r2SCAN+rVV10 gives Ba3Fe2O5Te (P4/mmm) a net magnetization of 0.85 Bohr magnetons per atom.
PET-OMat-S (machine-learned potential) predicts that FeCoPtNi (Pmmm) (-1% (001) biaxial strain) has a strain-induced change in total energy of 2.197 meV per atom and a mean in-plane stress (negative in compression) of -2.898 GPa.
PET-OMat-S (machine-learned potential) gives ZrC (P63/mmc) (at 10 GPa) a frequency of the lowest Γ-point optical mode (negative values denote imaginary frequencies) of 213.4 cm-1.
PBE+D3(BJ) gives BVCGe (R3m) an atomic volume of 11.5 Å3/atom.
MACE-MPA-0 (machine-learned potential) predicts that Co3Pd2Ni2 (R3m) has an atomic volume of 12.4 Å3/atom.
DFT-PBE gives hcp gold (P63/mmc) a longitudinal wave speed cL in a polycrystal of 3.071 km s⁻¹, an aggregate shear-wave velocity VS of 1.157 km s⁻¹ and a θD from elastic constants of 148.6 K. Experiment gives Au (Fm-3m) a transverse speed of sound of 1200 m/s (293 K, hard-drawn). Experiment gives Au (fcc, Fm-3m) a Debye temperature of 170 K. Experiment gives Au (phase not stated) a longitudinal speed of sound of 3.24 km/s (bulk (plate) velocity).
TPSS predicts that NbMo (Pm-3m) has a theoretical band gap of 0.00 eV.
DFT-PBEsol predicts that ordered Ca0.5Sr0.5ZrO3 (P4/mmm) has a lattice parameter a of 4.117 Å, a unit-cell parameter c of 8.233 Å, a mass density of 4.832 g/cc, a mean nearest-neighbour distance of 2.224 Å, a shortest center-to-vertex distance in the O coordination polyhedron of 2.042 Å and a longest O–neighbour distance in the first coordination sphere of 2.075 Å.
r2SCAN+D3(BJ) predicts that ordered W0.5Mo0.5S0.25Se1.75 (P3m1) has an atomic volume of 20.2 Å3/atom.
HSE03 gives LaTaCl8 (P2) a theoretical band gap of 2.95 eV.
DFT-PBE predicts that Ge3SSe2 (P-3m1) has a Hill-averaged shear modulus GH of 46.22 GPa, a VRH Young's modulus of 110.3 GPa, a stiffness matrix element C11 of 117.5 GPa, a stiffness matrix element C12 of 24.57 GPa, a stiffness matrix element C13 of 37.99 GPa and a stiffness matrix element C33 of 103.8 GPa.
DFT-PBEsol predicts that TiIrCo2Si4 (Pm) (at 8 GPa) has a DOS near EF (about ±0.2 eV) of 0.678 states/eV per atom.
AM05 predicts that Ti2WN3 (Immm) has a formation energy from the elements of -1.49 eV/atom.
DFT-PBEsol gives NaFeO2 (C2/m) (+2% uniaxial strain along [001], other dimensions held) a net magnetization of 0.00 Bohr magnetons per atom. When unstrained NaFeO2 (R-3m) is measured, the saturation moment per atom is 1.25 μB (in a saturating field, pulsed-field magnetization to 25 T).
DFT-PBEsol gives full-Heusler MnNi2Al (uniaxial [001] strain of -3%) a net magnetization of 1.02 Bohr magnetons per atom.
PBE+D3(BJ) predicts that γ-dimagnesium silicate (sheared by +5.4% between the [001] and [110] axes) has an electron effective mass m* of 0.37 m0.